Simulation summary

K2CuMnF6 (I4/mmm) by r2SCAN+U → maximum magnetic moment on an individual atom 4.09 μ_B, spontaneous magnetization 0.34 T, min(E_non-FM) − E_FM 2 meV per magnetic atom
HgAu2TeS (P31) by r2SCAN+rVV10 → magnetic moment 0.00 Bohr magnetons per atom
SrTiF6 (Fm-3m) by PBE0 → calculated E_g 8.02 eV
CuPtF6 (I4/m) by DFT (r2SCAN) → magnetic moment 0.12 Bohr magnetons per atom
ZrTi2Cl6 (C2/m) by r2SCAN+U+rVV10 → E_form -1.77 eV/atom
defect chalcopyrite MnGa2Se4 by DFT (r2SCAN) → atomic volume 25.2 A^3/atom; vs experiment: volume = 24.76 Å³/atom (diffraction)
Na2CuAuO4 (P2/c) by hybrid DFT (HSE06) → calculated minimum direct band gap 2.51 eV
CoBeB (I4mm) by DFT (r2SCAN) → crystal density 5.83 g/cm³, cohesive energy 4.97 eV/atom, DOS(E_F) 0.435 per eV per atom
Li2ZnGeSe4 (I-4) by hybrid DFT (HSE06) → calculated E_g 2.86 eV; vs experiment: Li2ZnGeSe4 (Pc): band gap = 2.5 eV (powder, diffuse reflectance)
K2NbCl4F2 (C2/m) by r2SCAN+rVV10 → magnetic moment 0.00 Bohr magnetons per atom
TcOF2 (Cc) by a study of an altermagnet's splitting in HSE06 (with r2SCAN's k-mesh correction) (remark: from a coarse k-mesh) → mean AM spin splitting at the HSE06 level 0.026 eV
Cr2WSbO8 (P2) by DFT (r2SCAN) → E_form -2.09 eV/atom
Rb2LiInI6 (Fm-3m) by r2SCAN+rVV10 → E_form -1.17 eV/atom
MnAc2GeO6 (Fm-3m) by r2SCAN+U → crystal density 8.84 g/cm³, energy relative to competing phases 8 meV/atom
UCo2P2 (P4/nmm) by DFT (r2SCAN) → crystal density 9.97 g/cm³, cohesive energy 5.23 eV/atom, DOS(E_F) 0.43 per eV per atom
IrReO4 (Cmmm) by DFT (PBEsol) → atomic volume 10.7 A^3/atom
Rh2TiAl (I4/mmm) by the RPA on formation and cohesion (on PBEsol's orbitals) (remark: from hcp Ti) → random-phase-approximation (RPA) formation energy -1.01 eV/atom
ErReSi3 (P63/mmc) by DFT (r2SCAN) → crystal density 8.58 g/cm³, energy relative to competing phases 168 meV/atom, DOS(E_F) 0.50 per eV per atom
ordered Na0.5Li0.5VCl3 (R3) by DFT (r2SCAN) → calculated minimum direct band gap 2.72 eV
KPrP4O12 (P21) by DFT (r2SCAN) → E_form -2.65 eV/atom
PbBiO2I (Pnma) by r2SCAN+rVV10 → atomic volume 22.3 A^3/atom
CaMnRuSi2 (P4/nmm) by DFT (r2SCAN) → magnetic moment 0.00 Bohr magnetons per atom
CaYRu2B4 (Pmn21) by DFT (r2SCAN) → atomic volume 12.4 A^3/atom
Hf3Ta2O11 (P-1) by DFT (r2SCAN) → atomic volume 11.3 A^3/atom